Q: What does EV93 give for monoclinic YWN3 in Pm, monoclinic?
A: The theoretical smallest direct gap is 0.876 eV.

Task: estimate the HSE result for GeSi7 in Cm.
Answer: theoretical smallest direct gap 1.473 eV

Q: What does HSE give for AgHg2GaSe4 in I-42m?
A: The theoretical smallest direct gap is 0.583 eV.

Task: estimate the TASK result for 2H-MoTe2 in P63/mmc.
Answer: theoretical smallest direct gap 1.131 eV
As measured, it has a smallest direct gap of 1.06 eV (roughly, as the A exciton's energy, at an unstated temperature, by spectroscopic ellipsometry, on exfoliated multilayer flakes).

Q: What does GW (G0W0@r2SCAN) give for monoclinic Ba2BiNbO6 in C2/m, monoclinic (uniaxial strain ε = +1.6% along [001])?
A: The theoretical smallest direct gap is 2.946 eV.
As measured, Ba2BiNbO6 (double perovskite, R-3) has a smallest direct gap of 3.24 eV (film, UV-vis transmission and reflection).

Task: estimate the r²SCAN result for 9R-zinc monosulfide.
Answer: theoretical smallest direct gap 2.752 eV
As measured, ZnS (zinc blende, F-43m) has a band gap of 3.68 eV (direct, bulk).

Task: estimate the GGA-PBEsol result for Al4PAs2Sb in P-4m2.
Answer: theoretical smallest direct gap 0.946 eV

Q: What does HSE give for cubic BaMg3Te4 in Pm-3m, cubic?
A: The theoretical smallest direct gap is 0.501 eV.

Task: estimate the HSE result for rhombohedral ZnGaAsS in R3m, rhombohedral.
Answer: theoretical smallest direct gap 1.947 eV

Task: estimate the DD-r2SCANH result for monoclinic Cu2CdSiS2Te2 in C2, monoclinic (uniaxial strain ε = -1% along [001]).
Answer: theoretical smallest direct gap 1.755 eV

Q: What does HSE give for monoclinic InAuI2 in C2/m, monoclinic (uniaxial strain ε = -0.5% along [100])?
A: The theoretical smallest direct gap is 1.985 eV, the energy relative to the unstrained cell is 0.006 meV/atom and the uniaxial stress, positive in tension is -0.011 GPa.

Q: What does vdW-DF2 give for orthorhombic AgMgCuS2 in Pccm, orthorhombic (at 1.5 GPa)?
A: The theoretical smallest direct gap is 2.144 eV.

Q: What does GLLB-SC give for rhombohedral MgZnS2 in R3m, rhombohedral?
A: The theoretical smallest direct gap is 4.209 eV.

Q: What does r²SCAN give for tetragonal Rb2PtH4 in I4/mmm, tetragonal (lattice parameters set to K2PtH4 values)?
A: The theoretical smallest direct gap is 3.201 eV.

Task: estimate the HSE result for CaCu2SiO4 in I-42m (remark: doubtful: it relaxed to a cell whose proportions differ from the given one's by over 8%).
Answer: theoretical smallest direct gap 2.153 eV, hole mass (harmonic mean over directions) 2.847 m_e, shear modulus (Hill average) 30.34 GPa, Young's modulus (Hill average) 82.85 GPa, elastic constant C11 182.6 GPa and elastic constant C12 111.7 GPa

Q: What does HSE06+D3 give for triclinic VS2IBr in P-1, triclinic (lattice parameters set to NbS2IBr values)?
A: The theoretical smallest direct gap is 2.109 eV.